RuZrSr2O6 in I4/m, No. 87, +2% (001) biaxial strain, out-of-plane dimension fixed by MACE-MPA-0 (machine-learned potential) → energy relative to the unstrained cell 10.88 meV/atom, mean in-plane stress, positive in tension 6.233 GPa
SnTiCa2O6 in P4mm, No. 99 by GGA-PBEsol (remark: doubtful: the cell is unstable against strain in DFT) → elastic constant C11 270.5 GPa, elastic constant C12 89.58 GPa, elastic constant C13 104.9 GPa, elastic constant C33 112.1 GPa, elastic constant C44 -25.41 GPa
ordered Ga0.75Al0.25As in P3m1, No. 156 by HSE06@PBE → calculated band gap 1.4 eV; vs experiment: Ga0.75Al0.25As (alloy, F-43m): band gap = 1.81 eV (film, 300 K, direct, reflectivity)
IrCu2Al3 in Cmmm, +3.6% biaxial strain in the (001) plane by r²SCAN → lattice constant a 4.350 Å, lattice constant b 13.01 Å, lattice constant c 2.874 Å, density 8.175 g/cm³, mean distance to the nearest neighbour 2.590 Å, shortest distance from Al to its first shell of neighbours 2.581 Å
ordered Sc0.875Al0.125N in C2/m, No. 12 by PET-OMat-S (machine-learned potential) (remark: without LO-TO splitting) → highest zone-center phonon 669 cm⁻¹
ordered NiGe0.5Si0.5 in Pmc2_1, No. 26, under +2.25% shear between [001] and [010] by LDA → mean distance to the nearest neighbour 2.272 Å, shortest distance from Si to its first shell of neighbours 2.235 Å, longest distance from Si to its first shell of neighbours 2.746 Å
SnGeSTe in R3m, +2.25% shear strain between [1-100] and [0001] by rev-vdW-DF2 → energy relative to the unstrained cell 1.391 meV/atom, shear stress 0.750 GPa
NbScO4 in P-4m2, No. 115 by PBEsol0 → calculated band gap 4.0 eV; vs experiment: NbScO4 (monoclinic wolframite-type, P2/c): band gap = 4.8 eV (powder, UV-vis diffuse reflectance)
HfSiC2 in P6_3mc, No. 186 by GGA-PBEsol → calculated smallest direct gap 0.998 eV
ordered Sn0.5Ge0.25Si0.25O2 in P2/m, No. 10 by GGA-PBE → electron effective mass 0.21 electron masses
Sn8ZnNi in C222, No. 21, biaxial ε∥ = -0.75%, (100) plane by PET-MAD-S 1.6 (machine-learned potential) → volume 24 Å³ per atom
MoO2Br2 in Cc, No. 9, under +4.5% shear between [001] and [010] by r²SCAN → electron effective mass 0.98 electron masses
V7NiO12F4 in Cm by PBE+U → formation energy -2.5 eV per atom
La2ScTiO6 in Pm by r²SCAN (remark: doubtful: it includes the strain energy of another functional's geometry) → formation energy -3.6 eV per atom
SrCd2Ag in P4/mmm, on the lattice of SrIn2Ag by GGA-PBEsol → lowest optical phonon at the zone centre (negative if imaginary) 72.93 cm⁻¹
ZnH2O2, atomically thin sheet by GGA-PBEsol (remark: doubtful) → hole mass (harmonic mean over directions) 1.244 m_e